Simulation summary

When mohite (dicopper tin trisulfide) is calculated with HSEsol, the enthalpy of formation is -0.46 eV atom⁻¹. In the lab, it shows a formation enthalpy of -264 kJ/mol (from its formation enthalpy from sulphides).

We ran DFT (r2SCAN) on LiIn2SbO6 [Pmn21] and found that its enthalpy of formation is -1.86 eV atom⁻¹.

We ran r2SCAN+rVV10 on Mn2CoH5O [I4mm] and found that its enthalpy of formation is -0.35 eV atom⁻¹.

When Cs3W5S10F3 [C2] is calculated with r2SCAN+rVV10, the enthalpy of formation is -1.45 eV atom⁻¹.

We ran DFT (r2SCAN) on MgMn4ZnAs4 [I-42m] and found that its enthalpy of formation is -0.44 eV atom⁻¹.

When KRh2Te2 [I4/mmm] (NSP calculation) is calculated with DFT (r2SCAN), the enthalpy of formation is -0.52 eV atom⁻¹.

We ran DFT (PBE) on ScCuZn2 [Fm-3m] and found that its enthalpy of formation is -0.27 eV atom⁻¹.

When LiNb2O5(OH) [Pmn21] is calculated with r2SCAN+rVV10, the enthalpy of formation is -2.58 eV atom⁻¹.

We ran DFT (r2SCAN) on CuSnF6 [P-1] and found that its enthalpy of formation is -2.38 eV atom⁻¹.

We ran DFT (r2SCAN) on Ca3Ni9Zn4In2 [Amm2] and found that its enthalpy of formation is -0.24 eV atom⁻¹.

We ran BEEF-vdW on C14 ZrMn2 and found that its enthalpy of formation is -0.20 eV atom⁻¹. When it is measured, the formation enthalpy is -0.2301 eV/atom (high-temperature drop calorimetry).

We ran DFT (PBE) on TiO2 (titanium dioxide) [Pmmn] and found that its enthalpy of formation is -3.00 eV atom⁻¹. In experiments on TiO2 (P42/mnm), the formation enthalpy is -943.9 kJ/mol (298 K, CODATA review of thermochemical data).

We ran DFT (r2SCAN) on TiMnCoGe [P42/mmc] and found that its enthalpy of formation is -0.34 eV atom⁻¹.

We ran DFT (r2SCAN) on Ta2BeB6 [P6/mmm] and found that its enthalpy of formation is -0.40 eV atom⁻¹.

We ran DFT (r2SCAN) on GdCoSi2 [Cmcm] and found that its enthalpy of formation is -0.72 eV atom⁻¹.

We ran DFT (r2SCAN) on IrOF [Pmn21] and found that its enthalpy of formation is -0.93 eV atom⁻¹.